## BaRhSiSr [R3m]
r2SCAN-L results
mean density of states in a window of roughly ±0.2 eV centred on EF: 0.974 states/eV per atom

## beta-manganese pyrovanadate, -1.6% isotropic strain within the (001) plane
r2SCAN+rVV10 results
maximum local spin moment: 4.083 μ_B
expt.: unstrained Mn2V2O7 (alpha, triclinic, P-1): ordered moment = 5.19 μB (single crystal, for Mn, 4 K, single-crystal neutron diffraction refinement)

## AuNiSn4 [P4/mmm], lattice fixed to that of NiAuIn4
DFT-LDA results
mean density of states in a window of roughly ±0.2 eV centred on EF: 0.422 states/eV per atom

## AsGa2In2Sb3 [R-3m]
GGA-PBEsol results
atomic volume: 24.1 Å3/atom

## Cl2CrF4La [I4/mmm], opposite spins on successive (101) layers
GGA-PBEsol results
maximum local spin moment: 2.469 μ_B
energy relative to the FM-initialized state: -3.05 meV per Cr atom

## C14H4S12 [P-1], -1% isotropic strain within the (001) plane
rVV10 results
remark: doubtful
hole effective mass (harmonic mean over directions): 1.356 m_e

## Mg4Se2SnTe3 [R3m]
GGA-PBEsol results
formation energy per atom: -0.84 eV atom⁻¹

## Al4CoRu2 [P4/mmm]
GGA-PBEsol results
lowest optical-branch frequency at the BZ center (negative for an imaginary mode): 101.0 cm^-1

## orthopyroxene magnesium metagermanate, -0.75% isotropic strain within the (001) plane
PET-OMAD-S (machine-learned potential) results
remark: without LO-TO splitting
highest-frequency Γ mode without LO–TO splitting: 893 cm^-1
expt.: unstrained MgGeO3 (Pbca): highest zone-centre phonon = 903 cm⁻¹ (powder, micro-Raman spectroscopy)

## BiRb2S4Y [P2/m]
r2SCAN meta-GGA results
incompressibility: 44 GPa

## Hg2MgTe4Zn [I-42m], +2% isotropic strain within the (001) plane
TPSSh results
theoretical direct band gap: 1.032 eV

## Fe2MoPt3 [P4/mmm], -1.6% isotropic strain within the (001) plane
MACE-MPA-0 (machine-learned potential) results
strain energy: 9.729 meV atom⁻¹
mean in-plane stress σ∥ (positive = tensile): -6.967 GPa

## SrScAgTe3 [Cmcm]
GGA-PBEsol results
incompressibility: 44 GPa

## hafnium trisulfide [P2_1/m], +3% [100] uniaxial strain
GLLB-SC results
electron effective mass: 0.62 m_e

## MnAl [P4/mmm], spins up-up-down
MS-B86bl results
total magnetic moment per atom: 0.35 μ_B/atom

## BeHgS5Zn3 [Imm2]
r2SCAN meta-GGA results
theoretical direct band gap: 1.836 eV

## Cd3GeS3Te [Amm2]
GGA-PBEsol results
atomic volume: 25.3 Å3/atom

## Na6CrFeSi2C2O14 [Pm]
r2SCAN+rVV10 results
remark: not the ground state
maximum local spin moment: 4.015 μ_B

## AlC4LiN4 [P-43m]
HSE06 hybrid DFT results
atomic volume: 21.0 Å3/atom

## Al4CuEu2Pt [Amm2]
HSEsol results
mean density of states in a window of roughly ±0.2 eV centred on EF: 0.395 states/eV per atom
near-EF spin polarization: 0.66 %
maximum local spin moment: 6.967 μ_B

## Al2CdO6Si [R3]
GGA-PBEsol results
remark: doubtful
hole effective mass (harmonic mean over directions): 1.817 m_e

## I2La2Pb [R-3m], +0.5% isotropic strain within the (001) plane
DFT-LDA results
strong-absorption onset (α = 10 μm⁻¹): 0.586 eV
reflectance at 589 nm: 27.02 %
index of refraction at 589 nm: 2.332
Im(ñ) at 589 nm: 1.296
index of refraction at 193 nm: 1.039
Im(ñ) at 193 nm: 1.759

## mercurous sulfate [P2/c], (001) in-plane biaxial strain of +2.4%, no out-of-plane cell relaxation
r2SCAN+D3(BJ) results
strain energy: 6.015 meV atom⁻¹
mean in-plane stress σ∥ (positive = tensile): 2.719 GPa

## NbS3Se3Sn2 [R3], at 2 gigapascals
r2SCAN meta-GGA results
remark: doubtful: the average over energy may be far from the value at the Fermi level itself, and can even change the other way
mean density of states in a window of roughly ±0.2 eV centred on EF: 0.224 states/eV per atom

## KAuCdTe2 [P2/c]
r2SCAN meta-GGA results
hole effective mass (harmonic mean over directions): 0.605 m_e
GH: 5.26 GPa
modulus of elasticity (Hill average): 14.29 GPa
Poisson's ratio (Voigt–Reuss–Hill average): 0.358
longitudinal wave speed cL in a polycrystal: 2.035 km s⁻¹

## As3BiTe6 [P2_1/m]
DFT-LDA results
remark: doubtful: it includes the strain energy of another functional's geometry
formation energy per atom: 0.02 eV atom⁻¹

## Zr2Nb2B3 [C2/m], on the lattice of Zr2Nb2C3
SG4 results
mean density of states in a window of roughly ±0.2 eV centred on EF: 0.568 states/eV per atom

## A15 triniobium aluminide [Pm-3n], at 3 gigapascals
HISS results
mean density of states in a window of roughly ±0.2 eV centred on EF: 1.212 states/eV per atom

## silver aluminate [P6_3/mmc], -1.2% isotropic strain within the (11-20) plane
DD-r2SCANH results
strong-absorption onset (α = 10 μm⁻¹): 4.866 eV
reflectance at 589 nm: 13.31 %
index of refraction at 589 nm: 2.149
Im(ñ) at 589 nm: 0.000
index of refraction at 193 nm: 2.513
Im(ñ) at 193 nm: 1.705

## AlCo2Rh2Ti2Zn [P-4m2]
MS0 results
mean density of states in a window of roughly ±0.2 eV centred on EF: 0.634 states/eV per atom

## Co7Al [Fm-3m], +2.25% biaxial strain in the (001) plane
GGA-PBEsol results
theoretical bandgap energy: 0.00 eV

## wurtzite zinc telluride [P6_3mc], uniaxial [11-20] strain of +2%, laterally clamped
GGA-PBEsol results
hole effective mass (harmonic mean over directions): 0.228 m_e
strain energy: 2.370 meV atom⁻¹
uniaxial stress σ (positive in tension): 1.620 GPa
expt.: unstrained ZnTe (phase not stated): hole mass = 0.6 m_e (weighted average)